DFT results

## MgSnO3 (magnesium metastannate) (space group Pnma, #62)
r2SCAN meta-GGA results
remark: without LO-TO splitting
highest phonon wavenumber at q = 0 (without LO–TO splitting): 720 cm^-1

## scandium zinc carbide Sc3ZnC (space group P6_3/m, #176)
MACE-MPA-0 (machine-learned potential) results
remark: doubtful; without LO-TO splitting
highest phonon wavenumber at q = 0 (without LO–TO splitting): 516 cm^-1

## HfPtNiZn intermetallic (space group F-43m, #216), under biaxial strain of +1% in the (111) plane
PET-OMat-S (machine-learned potential) results
remark: without LO-TO splitting
highest phonon wavenumber at q = 0 (without LO–TO splitting): 173 cm^-1

## monoclinic hafnium oxide (space group P2_1/c, #14), sheared by +3% between the [100] and [010] axes
r2SCAN meta-GGA results
remark: without LO-TO splitting
highest phonon wavenumber at q = 0 (without LO–TO splitting): 776 cm^-1
expt.: unstrained HfO2 (P21/c): highest zone-centre phonon 773 cm⁻¹ (Raman scattering)

## Zr3InN (space group Pmmm)
PET-OMAD-S (machine-learned potential) results
remark: without LO-TO splitting
highest phonon wavenumber at q = 0 (without LO–TO splitting): 572 cm^-1

## Ag2In2SeS3 (space group C2, #5), under biaxial strain of +1% in the (001) plane
HSE12 results
remark: without LO-TO splitting
highest phonon wavenumber at q = 0 (without LO–TO splitting): 326 cm^-1

## Ga2AlP2As (space group I-4m2, #119), at 4 GPa
r2SCAN meta-GGA results
remark: without LO-TO splitting
highest phonon wavenumber at q = 0 (without LO–TO splitting): 459 cm^-1

## YClBr2 (space group C2/m, #12), under biaxial strain of +2.25% in the (001) plane
PET-MAD-S 1.6+D3(BJ) (machine-learned potential) results
remark: without LO-TO splitting
highest phonon wavenumber at q = 0 (without LO–TO splitting): 259 cm^-1

## BaCdOSe (space group P6_3mc, #186)
r2SCAN meta-GGA results
remark: without LO-TO splitting
highest phonon wavenumber at q = 0 (without LO–TO splitting): 510 cm^-1

## TaTiW3 (space group I4mm)
GGA-PBEsol results
remark: without LO-TO splitting
highest phonon wavenumber at q = 0 (without LO–TO splitting): 283 cm^-1

## Pt2Mo-type VNi2 (space group Immm)
MACE-MPA-0 (machine-learned potential) results
remark: without LO-TO splitting
highest phonon wavenumber at q = 0 (without LO–TO splitting): 236 cm^-1

## In2Ga3P4Sb (space group R3m), -0.8% biaxial strain in the (0001) plane
GGA-PBEsol results
remark: without LO-TO splitting
highest phonon wavenumber at q = 0 (without LO–TO splitting): 364 cm^-1

## YCo2Ag (space group P4/mmm)
GGA-PBEsol results
remark: without LO-TO splitting
highest phonon wavenumber at q = 0 (without LO–TO splitting): 226 cm^-1

## HgMn3S2Te2 (space group R3m, #160)
PET-OMat-S (machine-learned potential) results
remark: not the ground state; without LO-TO splitting
highest phonon wavenumber at q = 0 (without LO–TO splitting): 297 cm^-1

## Li3SeO4F (space group P-43m, #215)
SevenNet-0 (machine-learned potential) results
remark: without LO-TO splitting
highest phonon wavenumber at q = 0 (without LO–TO splitting): 828 cm^-1

## ordered GaP0.75As0.25 (space group P3m1, #156)
GGA-PBEsol results
remark: without LO-TO splitting
highest phonon wavenumber at q = 0 (without LO–TO splitting): 374 cm^-1

## Nb11Os (space group Immm), at 3 GPa
r2SCAN meta-GGA results
remark: without LO-TO splitting
highest phonon wavenumber at q = 0 (without LO–TO splitting): 244 cm^-1

## InPS2Se2 (space group P1, #1)
GGA-PBEsol results
remark: without LO-TO splitting
highest phonon wavenumber at q = 0 (without LO–TO splitting): 519 cm^-1

## Cd3SeTe2 (space group Imm2, #44)
r2SCAN meta-GGA results
remark: without LO-TO splitting
highest phonon wavenumber at q = 0 (without LO–TO splitting): 176 cm^-1

## SrHfO3 (space group Cmcm), on the lattice of SrPtO3
GGA-PBEsol results
remark: without LO-TO splitting
highest phonon wavenumber at q = 0 (without LO–TO splitting): 825 cm^-1

## NbPt2 intermetallic (space group Immm, #71), +3% strain along the [010] axis, no transverse cell relaxation
HISS results
remark: without LO-TO splitting
highest phonon wavenumber at q = 0 (without LO–TO splitting): 188 cm^-1

## CaSc2Ni3 intermetallic (space group P4/mmm, #123)
r2SCAN meta-GGA results
remark: without LO-TO splitting
highest phonon wavenumber at q = 0 (without LO–TO splitting): 262 cm^-1

## LuTaO4 (lutetium tantalate) (space group P2/c, #13)
HSE03 results
remark: without LO-TO splitting
highest phonon wavenumber at q = 0 (without LO–TO splitting): 830 cm^-1

## Al2Sn4O11 (space group P-1)
rVV10 results
remark: without LO-TO splitting
highest phonon wavenumber at q = 0 (without LO–TO splitting): 974 cm^-1

## hcp Al (space group P63/mmc)
r2SCAN meta-GGA results
remark: without LO-TO splitting
highest phonon wavenumber at q = 0 (without LO–TO splitting): 338 cm^-1

## calcium ruthenium silicide CaRuSi2 (space group P4/mmm, #123)
HSE06 hybrid DFT results
remark: without LO-TO splitting
highest phonon wavenumber at q = 0 (without LO–TO splitting): 407 cm^-1

## La3CAs (space group Pm-3m)
DFT-LDA results
remark: without LO-TO splitting
highest phonon wavenumber at q = 0 (without LO–TO splitting): 306 cm^-1

## CsAgPo (space group P4/nmm)
PBEsol+D3(BJ)-ATM+SOC results
remark: without LO-TO splitting
highest phonon wavenumber at q = 0 (without LO–TO splitting): 103 cm^-1

## calcium copper nickel phosphide CaCuNiP2 (space group I-4m2, #119)
PET-OMat-S (machine-learned potential) results
remark: without LO-TO splitting
highest phonon wavenumber at q = 0 (without LO–TO splitting): 388 cm^-1

## tin lead silicide Sn2PbSi5 (space group P-42m, #111), at the lattice parameters of Sn2GeSi5
GGA-PBEsol results
remark: without LO-TO splitting
highest phonon wavenumber at q = 0 (without LO–TO splitting): 470 cm^-1

## Ca2SeH2 (space group I4/mmm), on the lattice of Sr2SeH2
BEEF-vdW results
remark: without LO-TO splitting
highest phonon wavenumber at q = 0 (without LO–TO splitting): 875 cm^-1

## Ga3Al3P4Bi2 (space group Pmm2, #25)
GGA-PBEsol results
remark: without LO-TO splitting
highest phonon wavenumber at q = 0 (without LO–TO splitting): 429 cm^-1